Computed values

In the lab, Co2MnAl (Fm-3m) shows a saturation moment per atom of 1.002 μB (polycrystal, 4.2 K, magnetisation at 70 kOe). According to PBE, full-Heusler Co2MnAl has a total magnetic moment per atom of 1.0 μ_B/atom.
According to r2SCAN, Na3Fe4O8 (P1) has a total magnetic moment per atom of 0.1 μ_B/atom.
According to PBE, Ce2Ti2Ge2N (No. 139) has a total magnetic moment per atom of 0.0 μ_B/atom.
At the r2SCAN+rVV10 level, YAg3Cl6 (No. 146) shows a total magnetic moment per atom of 0.0 μ_B/atom.
According to r2SCAN, Au3In8Pb (Pm-3m) has a total magnetic moment per atom of 0.0 μ_B/atom.
According to r2SCAN+U, K2MnBr6 (No. 225) has a total magnetic moment per atom of 0.0 μ_B/atom.
At the r2SCAN level, Rb2Pd7As4 (No. 166) shows a total magnetic moment per atom of 0.0 μ_B/atom.
According to r2SCAN, CsSiBr3 (No. 160) has a total magnetic moment per atom of 0.0 μ_B/atom.
At the r2SCAN level, KGeOsO5 (No. 15) shows a total magnetic moment per atom of 0.0 μ_B/atom.
According to r2SCAN, TaNF (No. 59) has a total magnetic moment per atom of 0.0 μ_B/atom.
At the r2SCAN level, CrRuOs (Ama2) shows a total magnetic moment per atom of 0.0 μ_B/atom.
At the PBE level, Ti3Cu (No. 221) shows a total magnetic moment per atom of 0.0 μ_B/atom.
According to r2SCAN, TiVCN (P4/mmm) has a total magnetic moment per atom of 0.0 μ_B/atom.
According to r2SCAN, potassium yttrium double sulfate (KY(SO4)2) (No. 164) has a total magnetic moment per atom of 0.0 μ_B/atom.
According to r2SCAN+U, Li2MnCl4 (Fd-3m) has a total magnetic moment per atom of 0.0 μ_B/atom.
According to PBE, LiFeP (P4/nmm) has a total magnetic moment per atom of 0.0 μ_B/atom.
At the r2SCAN level, PbSiN2 (Pna21) shows a total magnetic moment per atom of 0.0 μ_B/atom.
At the r2SCAN level, cesium tetrabromopalladate (Cs2PdBr4) (No. 123) shows a total magnetic moment per atom of 0.0 μ_B/atom.
At the r2SCAN level, Mn2CoSnN (No. 123) shows a total magnetic moment per atom of 0.3 μ_B/atom.
At the r2SCAN level, NaCa2Al6 (P-3m1) shows a total magnetic moment per atom of 0.0 μ_B/atom.
According to PBE, half-Heusler ScNiSb (No. 216) has a total magnetic moment per atom of 0.0 μ_B/atom.
At the HSE06+D3 level, magnesium gallium selenide (MgGa2Se4) (No. 82) shows a total magnetic moment per atom of 0.0 μ_B/atom.
According to r2SCAN, ReIrB2 (No. 187) has a total magnetic moment per atom of 0.0 μ_B/atom.
According to r2SCAN, KCuNiO3 (No. 91) has a total magnetic moment per atom of 0.0 μ_B/atom.